Calculated properties

cubic HfO₂ (Fm3̄m)
functional: PBE0@PBE
calculated Eg: 6.36 eV
measured: HfO2 (monoclinic, P21/c): band gap 5.7 eV

ZnSiPSb (Pmm2)
functional: GGA-PBE
density: 4.351 g/cm3
mean nearest-neighbour distance: 2.419 Å
lattice parameter along the a axis: 3.942 Å
cell length b: 4.059 Å
lattice constant c: 5.873 Å
mean distance between the silicon site and the 4 closest atoms: 2.470 Å

SnIn₂Te₄ (I4̄m2)
functional: LDA
remark: doubtful: it includes the strain energy of another functional's geometry
formation enthalpy: -0.15 eV atom⁻¹

In₂PAs (R3m)
functional: GGA-PBE
density: 4.973 g/cm3
mean nearest-neighbour distance: 2.607 Å
lattice parameter along the a axis: 4.294 Å
lattice constant c: 21.05 Å
mean distance between the indium site and the 4 closest atoms: 2.630 Å

Heusler MnCo₂Sb (Fm3̄m)
functional: PW91
⟨vF⟩: 4.916 10⁵ m/s
maximum site-projected spin moment: 3.564 μ_B

2H-NbSe₂, under biaxial strain of +0.5% in the (0001) plane
functional: r²SCAN+D3(BJ)
density of electronic states g(E) within roughly 0.2 eV on either side of the Fermi level: 0.892 states/eV per atom
energy relative to the unstrained structure: 0.618 meV per atom
mean in-plane stress (negative in compression): 0.992 GPa

Ge₂SSe, nanosheet, +2% uniaxial strain along the shortest lattice vector
functional: GGA-PBEsol
in-plane strain perpendicular to the loading direction: -1.498 %

WGeO₄ (P2/c)
functional: r²SCAN
formation enthalpy: -1.87 eV atom⁻¹

CoCu (Pm3̄m), under 10 GPa
functional: LDA
magnetic moment: 0.70 μ_B/atom

CaCoF₄ (Cmmm)
functional: GGA-PBEsol
mean atomic volume: 13.5 Å³/atom

TiWCN (P3m1)
functional: rSCAN
density of electronic states g(E) within roughly 0.2 eV on either side of the Fermi level: 0.316 states/eV per atom

InHgO (P4/mmm)
functional: GGA-PBEsol
mean atomic volume: 18.9 Å³/atom

Mo₂SSe₃, nanosheet, biaxially strained in plane by +2.25%
functional: Stillinger-Weber (force field)
remark: without LO-TO splitting
highest optical phonon frequency at Γ: 467 cm-1

Pb2MgSe2Te (P-3m1), +1.6% uniaxial strain along [0001]
functional: PET-MAD-S 1.6 (machine-learned potential)
energy relative to the unstrained structure: 1.258 meV per atom
stress along the uniaxial loading direction (positive for tension): 0.912 GPa

SbAs (C2)
functional: MACE-MPA-0 (machine-learned potential)
remark: doubtful: it relaxed to a cell whose proportions differ from the given one's by over 8%
formation enthalpy: 0.02 eV atom⁻¹

Th₂Si (I4/mcm)
functional: r²SCAN
density of electronic states g(E) within roughly 0.2 eV on either side of the Fermi level: 0.618 states/eV per atom

GeSb2S4 (R-3m), +1% biaxial strain in the (0001) plane, other dimensions held
functional: r²SCAN
density of electronic states g(E) within roughly 0.2 eV on either side of the Fermi level: 0.373 states/eV per atom

K3RbNa4Se4 (P-43m)
functional: PET-OMat-S (machine-learned potential)
formation enthalpy: -1.02 eV atom⁻¹

zinc-blende GaAs (F-43m)
functional: GFN1-xTB (tight binding)
G_VRH: 29.06 GPa
E_VRH: 74.32 GPa
elastic constant C11: 83.48 GPa
elastic constant C12: 42.30 GPa
elastic constant C44: 36.60 GPa
Poisson's ratio νH in the Hill approximation: 0.279
measured: shear modulus 46.6 GPa, Young's modulus 117 GPa, C11 119.2 GPa (single crystal), C12 53.8 GPa (zincblende, 300 K, recommended value), C44 59.4 GPa (zinc blende), Poisson's ratio 0.29 (sphalerite)

BaSr₂Nb₃O₉ (P4/mmm), under biaxial strain of -1.5% in the (001) plane
functional: GGA-PBEsol
mean atomic volume: 12.9 Å³/atom

delafossite CuInO₂ (R3̄m)
functional: GGA-PBEsol
G_VRH: 36.78 GPa
E_VRH: 101.2 GPa
elastic constant C11: 179.1 GPa
elastic constant C12: 79.13 GPa
elastic constant C13: 108.8 GPa

TaRu₃ (Pm3̄m), uniaxial strain ∥ [110]: +1.5%, transverse dimensions constant
functional: LDA
density of electronic states g(E) within roughly 0.2 eV on either side of the Fermi level: 1.086 states/eV per atom
⟨vF⟩: 4.941 10⁵ m/s
energy relative to the unstrained structure: 4.655 meV per atom
stress along the uniaxial loading direction (positive for tension): 7.752 GPa

HgZn3S4 (P3m1), +0.75% biaxial strain in the (0001) plane
functional: LDA
directionally averaged hole effective mass (harmonic mean): 0.359 mₑ

RbKS₃ (Cmc2₁), uniaxial strain ∥ [001]: +3%, transverse dimensions constant
functional: GGA-PBEsol
static relative permittivity: 7.6